NbNO (C2/m, #12) was studied in GGA-PBEsol, where its volume per atom equals 13.4 Å3/atom. Measurements on NbNO (P21/c) find a volume of 10.65 Å³/atom (diffraction). Within GGA-PBEsol, Nb substituting for Zr in HfZrN (Pmn21) (1 in 8) is found to have a substitutional energy of 0.53 eV. A 2D form of InAlS3 (Cm, #8) (layer number N = 1) was studied in revPBE+D3(BJ) (remark: doubtful: it includes the strain energy of another functional's geometry), where its ΔH_f equals -0.85 eV atom⁻¹. A (100) film of SnP (about 12 Å thick, with In for the outermost Sn) was studied in WC (remark: doubtful), where its D(E) averaged from about 0.2 eV below to about 0.2 eV above E_F equals 0.351 states/eV per atom. Within GGA-PBE, the (100) face of IrCoNiSi6 (I4mm, #107) (film 7.7 angstroms in thickness) is found to have an E_vac − E_F of 4.74 eV. The (11-20) surface of BaCd2SbBi (P3m1) (4.9 Å film) was studied in revPBE, where its CBM depth below vacuum equals 2.51 eV. The (100) surface of In2NP (Pmn21) (3.8 Å film) was studied in PET-OMat-S+D3(BJ) (machine-learned potential), where its surface energy γ equals 0.81 J/m2. ZrSnSiGeO8 (Pmmm, #47) was studied in GGA-PBE, where its orientationally averaged effective hole mass (harmonic average) equals 2.194 m0. Within GGA-PBEsol, the (11-20) face of WMoN2 (P3m1, #156) (film 5.9 angstroms in thickness) (remark: doubtful: it includes the strain energy of another functional's geometry) is found to have a surface energy γ of 1.61 J/m2. The point defect F_O (site 3 of 4) in SrCaIr3O8 (R3m, #160) (substitution level 1/16) was studied in GGA-PBEsol, where its D(E) averaged from about 0.4 eV below to about 0.4 eV above E_F equals 0.444 states/eV per atom. Within GGA-PBE, LaPd2Zn (P6_3/mmc, #194) is found to have a D(E) averaged from about 0.4 eV below to about 0.4 eV above E_F of 0.440 states/eV per atom. The (11-20) face of MgZnO2 (P3m1, #156) (film 4.9 angstroms in thickness) was studied in HSE06@PBE, where its CBM depth below vacuum equals 3.17 eV. The point defect Ge_P in B2NP (P3m1, #156) (doped with 25% germanium) was studied in GGA-PBEsol, where its a-axis lattice constant equals 2.862 Å, its unit-cell parameter c equals 4.960 Å, its average bond length at the dopant site (4 nearest neighbors) equals 1.968 Å and its change in average atomic volume equals 1.320 %. Within SCAN, the (0001) surface of beta-MoSi2 (P6222) (8.8 Å film) is found to have a calculated E_g of 0.00 eV. C16 Zr2Fe was studied in GGA-PBE (remark: doubtful: it includes the strain energy of another functional's geometry), where its ΔH_f equals -0.15 eV atom⁻¹. The (001) face of K4NaCl5 (I4/m, #87) (film 9.2 angstroms in thickness) was studied in HSE06@PBE, where its calculated E_g equals 6.24 eV. spinel CuRh2S4 was studied in r2SCAN meta-GGA (remark: doubtful: it includes the strain energy of another functional's geometry), where its ΔH_f equals -0.58 eV atom⁻¹. A (110) slab of CuAl (thickness ≈ 10 Å, Au substituted for the outermost Al) was studied in DFT-LDA, where its D(E) averaged from about 0.2 eV below to about 0.2 eV above E_F equals 0.318 states/eV per atom. N substituting for C (next to 6 Nb) in ZrNb3C4 (R-3m) (1 in 16) was studied in GGA-PBEsol, where its substitutional energy equals -1.33 eV. Within GGA-PBEsol, the (010) face of W3Ge2Si4 (C2/m, #12) (film 4.6 angstroms in thickness) is found to have a surface energy γ of 2.14 J/m2. Within PET-OMAD-S (machine-learned potential), Ta2AsP (Imm2, #44) is found to have a shear modulus (VRH average) of 99.68 GPa and an E_VRH of 254.8 GPa. Within GGA-PBEsol, TiVO4 (Pc, #7) is found to have a ΔH_f of -2.75 eV atom⁻¹. The (111) face of L12 Zr3Al (film 10.1 angstroms in thickness) was studied in PET-OMAD-S (machine-learned potential), where its surface energy γ equals 1.66 J/m2. Within HSE06 hybrid DFT, a 2D form of SnSSe (P2_1/m, #11) (layer count 2) is found to have a calculated E_g of 1.53 eV. Experiment gives SnSSe (alloy, P-3m1) a band gap of 1.59 eV (nanostructure, diffuse reflectance).